LDA gives GaV₆Si (space group No. 200) ((001)-plane biaxial strain: -4.5%) a density of states within about 0.2 eV of the Fermi energy of 1.157 states/eV per atom.
GGA-PBEsol gives Hf3CoRu2B3 (space group Amm2) (-1% biaxial strain in the (100) plane) a maximum first-shell bond length around hafnium of 2.787 Å and a relative change in the (100) interplanar spacing of 0.867 %.
PET-OMAD-S (machine-learned potential) predicts that Nb₂CN (space group No. 156) ((0001)-plane biaxial strain: -1.5%) (remark: doubtful: it relaxed to a cell whose proportions differ from the given one's by over 8%) has a ⟨σ∥⟩ (tension positive) of -3.558 GPa.
GGA-PBEsol gives AuPAsCl (space group No. 160) a mean atomic volume of 21.6 Å3/atom.
GGA-PBE gives HfZrSi2O8 (space group I-4m2) a mean atomic volume of 11.1 Å3/atom.
LAK gives Rh (space group Fm-3m) a stiffness matrix element C44 of 180.8 GPa. Experimentally, it has a C44 of 184.1 GPa (single crystal, 300 K).
optB88-vdW gives AlNiLi₂O₄ (space group No. 12) ((001)-plane biaxial strain: +1.5%) a net spin moment of 0.12 Bohr magnetons per atom.
GGA-PBE predicts that InSb ((111)-plane biaxial strain: +1%) has a strain energy per atom of 1.713 meV atom⁻¹ and a ⟨σ∥⟩ (tension positive) of 0.753 GPa.
SevenNet-l3i5 (machine-learned potential) gives Ga₂ZnO₄ spinel a modulus of rigidity (Hill average) of 71.10 GPa, an E_VRH of 187.0 GPa, a stiffness matrix element C11 of 227.0 GPa, a stiffness matrix element C12 of 139.5 GPa, a stiffness matrix element C44 of 98.48 GPa and a Poisson's ratio (Hill) of 0.315. As measured, it has a Young's modulus of 227 GPa (polycrystal).
GGA-PBE gives W2MoO9 (space group Cmmm) (+0.75% uniaxial strain along [010]) (remark: doubtful: the gap is so narrow that the bands may be inverted) a CBM effective mass of 0.23 mₑ.
GFN1-xTB (tight binding) gives Ti₂O₃ (space group No. 166) (remark: doubtful: it relaxed to a cell whose proportions differ from the given one's by over 8%) a mean atomic volume of 20.8 Å3/atom. When Ti2O3 (R-3c) is measured, the volume is 10.53 Å³/atom (diffraction).
MACE-MPA-0 (machine-learned potential) gives NiPdPtFe (space group No. 47) (biaxially strained by -3.6% in the (001) plane, cell otherwise fixed) a strain energy per atom of 54.95 meV atom⁻¹ and a ⟨σ∥⟩ (tension positive) of -20.38 GPa.
GGA-PBEsol predicts that Ni₂PrB₂C (space group No. 139) ((110)-plane biaxial strain: -1.2%) has a mean atomic volume of 10.7 Å3/atom.
Tersoff (force field) predicts that SiC (space group No. 38) (remark: doubtful: the result may have an error that comes from the set-up or the analysis; without LO-TO splitting) has a highest optical phonon frequency at Γ of 1637 cm-1. Experimentally, SiC (3-layer polytype, F-43m) has a highest zone-centre phonon of 795 cm⁻¹ (Raman).
GGA-PBE predicts that Ta₃HfC₄ (space group No. 221) ((111)-plane biaxial strain: +2%) has a density of states within about 0.2 eV of the Fermi energy of 0.292 states/eV per atom, a strain energy per atom of 16.25 meV atom⁻¹ and a ⟨σ∥⟩ (tension positive) of 11.16 GPa.
PET-OMat-S (machine-learned potential) gives CoSb₂ (space group No. 205) a modulus of rigidity (Hill average) of 9.35 GPa, an E_VRH of 27.18 GPa and a total-energy difference E − E_Pnnm of 122.2 meV atom⁻¹.
MACE-MPA-0 (machine-learned potential) predicts that CuGd₂O₄ (space group No. 139) (-1% strain applied along the [110] axis) has a mean atomic volume of 13.0 Å3/atom. In experiments on unstrained CuGd2O4 (I4/mmm), the volume is 12.85 Å³/atom (diffraction).
PBE+D3(BJ) gives MgSn5O6 (space group P4mm) a CBM effective mass of 0.35 mₑ.
optB86b-vdW predicts that Os4Li3Si3 (space group C2/m) (remark: doubtful: the average over energy may be far from the value at the Fermi level itself, and can even change the other way) has a density of states within about 0.2 eV of the Fermi energy of 0.549 states/eV per atom.
GGA-PBE gives NbZrCN (space group R3m) (at 2.5 GPa) a density of states within about 0.2 eV of the Fermi energy of 0.335 states/eV per atom and a mean magnitude of the group velocity on the Fermi surface of 6.566 10⁵ m/s.
MACE-MPA-0 (machine-learned potential) gives W₂HfCN₂ (space group No. 164) (remark: without LO-TO splitting) a highest optical phonon frequency at Γ of 440 cm-1.
LDA gives ordered Ba₀.₅Ca₀.₅SnO₃ (space group No. 123) a modulus of rigidity (Hill average) of 91.49 GPa, an E_VRH of 232.8 GPa, a stiffness matrix element C11 of 322.5 GPa, a stiffness matrix element C12 of 99.69 GPa and a stiffness matrix element C13 of 89.58 GPa.
GGA-PBEsol predicts that spinel CdAl2S4 (space group Fd-3m) has a mean atomic volume of 19.2 Å3/atom. Experimentally, CdAl2S4 (I-4) has a volume of 22.82 Å³/atom (diffraction).
GGA-PBEsol gives CaMgF4 (space group P4/mmm) (remark: doubtful: the cell is unstable against strain in DFT) a stiffness matrix element C11 of 147.9 GPa, a stiffness matrix element C12 of 95.07 GPa, a stiffness matrix element C13 of 45.62 GPa, a stiffness matrix element C33 of 217.2 GPa and a stiffness matrix element C44 of -37.80 GPa.